Computed values

r²SCAN run on monoclinic V2FeRuAs2 (P21/m) finished: mean atomic volume = 14.1 Å³ per atom
r²SCAN run on hexagonal Mn2CN (P-6m2) finished: mean atomic volume = 8.5 Å³ per atom
r²SCAN run on trigonal Ni3AlO6 (P-3m1) finished: mean atomic volume = 9.8 Å³ per atom
r²SCAN run on monoclinic Ca2AlVO6 (Cc) finished: mean atomic volume = 10.4 Å³ per atom
r²SCAN run on monoclinic AgAlTi2O6 (C2/m) finished: mean atomic volume = 10.9 Å³ per atom
r2SCAN+rVV10 run on triclinic Ag3ZrNbS5 (P1) finished: mean atomic volume = 19.9 Å³ per atom
r2SCAN+U run on monoclinic Fe12V5O26(PO4) (C2) finished: mean atomic volume = 12.1 Å³ per atom
r²SCAN run on monoclinic V3BC2 (C2) finished: mean atomic volume = 9.3 Å³ per atom
r²SCAN run on tetragonal P2SeS4 (I-4) finished: mean atomic volume = 25.2 Å³ per atom
r2SCAN+rVV10 run on tetragonal Ru2InSb5 (P4/mmm) finished: mean atomic volume = 23.9 Å³ per atom
r²SCAN run on trigonal Co2Pd6B (P-3m1) finished: mean atomic volume = 13.8 Å³ per atom
GGA-PBEsol run on rhombohedral ScTi3Mn8 (R3m) finished: mean atomic volume = 12.5 Å³ per atom
HSE06+D3 run on orthorhombic Al2O2(CO3) (Pca21) finished: mean atomic volume = 10.2 Å³ per atom
r²SCAN run on rhombohedral YAu3O3 (R-3c) finished: mean atomic volume = 16.5 Å³ per atom
rev-vdW-DF2 run on orthorhombic K2Sn2Se3 (Pmmn) finished: mean atomic volume = 33.6 Å³ per atom
r²SCAN run on cubic Na3FeN2 (Ia-3) finished: mean atomic volume = 12.7 Å³ per atom
r²SCAN run on rhombohedral InTiN2 (R3m) finished: mean atomic volume = 13.6 Å³ per atom
r²SCAN run on orthorhombic Zr4TaB2 (Pmmn) finished: mean atomic volume = 17.1 Å³ per atom
HSE run on triclinic Zn7Be5Si6O24 (P1) finished: mean atomic volume = 10.7 Å³ per atom
r2SCAN+rVV10 run on monoclinic Mg3In4Te9 (C2) finished: mean atomic volume = 35.0 Å³ per atom
r2SCAN+rVV10 run on orthorhombic Nd2Pd3Sb4 (Cmce) finished: mean atomic volume = 22.4 Å³ per atom
r²SCAN run on WTc3C2 (P-6m2) finished: mean atomic volume = 11.6 Å³ per atom
r²SCAN run on monoclinic ZrCu3 (C2/m), ISPIN = 1 finished: mean atomic volume = 14.2 Å³ per atom
r²SCAN run on cubic Bi2O3 (I-43d) finished: mean atomic volume = 21.9 Å³ per atom; vs measured: Bi2O3 (P-421c): volume 16.88 Å³/atom (diffraction)
r²SCAN run on SrNbWTe5 (P-1) finished: mean atomic volume = 29.5 Å³ per atom
r²SCAN run on monoclinic Sr3Tm2Si5 (P21/m) finished: mean atomic volume = 24.4 Å³ per atom
r²SCAN run on orthorhombic Ir3O5 (Pmn21) finished: mean atomic volume = 11.3 Å³ per atom
r²SCAN run on α-Zn3V2O8 finished: mean atomic volume = 11.1 Å³ per atom
r²SCAN run on Zr4C3 (R-3m) finished: mean atomic volume = 15.0 Å³ per atom
r²SCAN run on BaCu3Ga5 (R-3m) finished: mean atomic volume = 18.1 Å³ per atom
r²SCAN run on tetragonal RbBaNbO4 (P4/nmm) finished: mean atomic volume = 16.4 Å³ per atom
r2SCAN+rVV10 run on triclinic YAu2InSe5 (P-1) finished: mean atomic volume = 27.7 Å³ per atom